compound	symmetry	case	functional	remark	result	expt.
Ni2PdSn	Fm-3m	-	RPBE	-	cell volume per atom 14.6 Å³ per atom	-
F2LuSe2Y	R-3m	-1.6% biaxial strain in the (0001) plane	LDA (VWN)	-	calculated energy gap 1.47 eV	-
O2W	P42/mnm	on the lattice of PbO2	MACE-MPA-0 (machine-learned potential)	without LO-TO splitting	maximum zone-center phonon frequency (no LO-TO splitting) 426 1/cm	-
cubic O3SrZr	-	-	WC	doubtful: it includes the strain energy of another functional's geometry	ΔH_f -3.48 eV atom⁻¹	O3SrZr (Pnma): formation enthalpy -1767.3 kJ/mol (298 K)
S4SnZr	-	free-standing 2D crystal, +1% biaxial strain in its plane	WC	doubtful: the gap is so narrow that the bands may be inverted	hole effective mass (harmonic mean over directions) 0.333 mₑ	-
AgNO3	R-3c	on the lattice of NaNO3	HSE06@PBE	-	calculated energy gap 3.21 eV	-
InN3ScY	P3m1	-	revPBE	doubtful	hole effective mass (harmonic mean over directions) 0.555 mₑ	-
CGe7	P3m1	-	PET-OMat-S (machine-learned potential)	-	ΔH_f 0.34 eV atom⁻¹	-
CuGa	P3m1	-	vdW-DF-C09	-	D(E) averaged from about 0.2 eV below to about 0.2 eV above E_F 0.323 states/eV per atom	-
In2GaAlS6	P-6m2	at 0.5 GPa	PBE	-	cell volume per atom 21.4 Å³ per atom	-
Ge3IrPd3Pt2	Pm	-3% biaxial strain in the (010) plane	r2SCAN	-	cell volume per atom 15.1 Å³ per atom	-
GeSi13	R3	-	LDA	-	cell volume per atom 19.7 Å³ per atom	-
TaTe4	P4/mcc	-	PBE	-	bulk modulus B 33 GPa	-
B2CNi2Y	I4/mmm	-1% uniaxial strain along [001]	PBEsol	-	cell volume per atom 10.5 Å³ per atom	-
GeSn	R-3m	-	PBE	-	second-order elastic constant C33 84.47 GPa; second-order elastic constant C44 21.99 GPa	-
NbO6Pb2Sc	Amm2	+2% biaxial strain in the (100) plane, other dimensions held	PBE	-	ΔE vs. the undeformed cell 4.994 meV atom⁻¹; mean in-plane stress σ_∥ (positive = tensile) 2.948 GPa	-
BaF4Mn	Cmc21	no spin	LAK	doubtful: it includes the strain energy of another functional's geometry	E − E_FM (FM-initialized reference) 3681 meV per Mn atom	-
CSi5	P3m1	-	PET-OMat-S (machine-learned potential)	-	cell volume per atom 16.8 Å³ per atom	-
AgCuBr2	P3m1	-	PBEsol	-	lowest Γ-point phonon frequency excluding acoustic modes (imaginary reported as negative) 22.99 1/cm	-
cubic CaTiO3	Pm-3m	-	SevenNet-0 (machine-learned potential)	-	cell volume per atom 11.8 Å³ per atom	CaTiO3 (Pnma): volume 11.18 Å³/atom (diffraction)
L12 FePt3	-	-	PBEsol	not the ground state	lowest Γ-point phonon frequency excluding acoustic modes (imaginary reported as negative) 111.8 1/cm	-
CMg3Te	Pm-3m	+1.2% biaxial strain in the (001) plane	HSE06@PBE	-	calculated smallest valence-to-conduction band gap at the same k-point 1.365 eV	-
MgZnGe2O6	R3	on the lattice of MgZnSn2O6	PBEsol	-	arithmetic mean of the Voigt and Reuss shear moduli 31.44 GPa; Hill-averaged Young's modulus 67.52 GPa; second-order elastic constant C11 191.1 GPa; second-order elastic constant C12 68.02 GPa; second-order elastic constant C13 -21.38 GPa	-
TaW7	C2/m	-1.5% biaxial strain in the (001) plane	BLYP	-	calculated energy gap 0.00 eV	-
Ni2GaO4	Fd-3m	-	PBE+U	-	ΔH_f -1.55 eV atom⁻¹	-
Al2PAs	R3m	+1.2% biaxial strain in the (0001) plane	GW (G0W0 from PBE)	-	calculated energy gap 2.13 eV	-
Cd3S2Se	P3m1	-3% biaxial strain in the (0001) plane	PET-MAD-S 1.6+D3(BJ) (machine-learned potential)	-	cell volume per atom 25.2 Å³ per atom	-
Chevrel-phase LiMo6Se8	R-3	-	PBEsol	-	ΔH_f -0.63 eV atom⁻¹	-
Li4SrSe2I2	P4/mmm	-	GW (G0W0 from PBE)	-	calculated energy gap 3.86 eV	-
Br2Cd	-	free-standing 2D crystal, -0.75% biaxial strain in its plane	PBEsol	without LO-TO splitting	maximum zone-center phonon frequency (no LO-TO splitting) 182 1/cm	-
Sn3Y	Fm-3m	on the lattice of YCd3	rev-vdW-DF2	doubtful	mean Fermi velocity ⟨v_F⟩ 6.176 10⁵ m/s	-
chromite (Cr2FeO4)	-	+2% biaxial strain in the (001) plane, other dimensions held	r2SCAN+rVV10	-	calculated energy gap 0.00 eV	unstrained Cr2FeO4 (Fddd): band gap 2.5 eV (single crystal, 10 K, optical conductivity onset from reflectivity)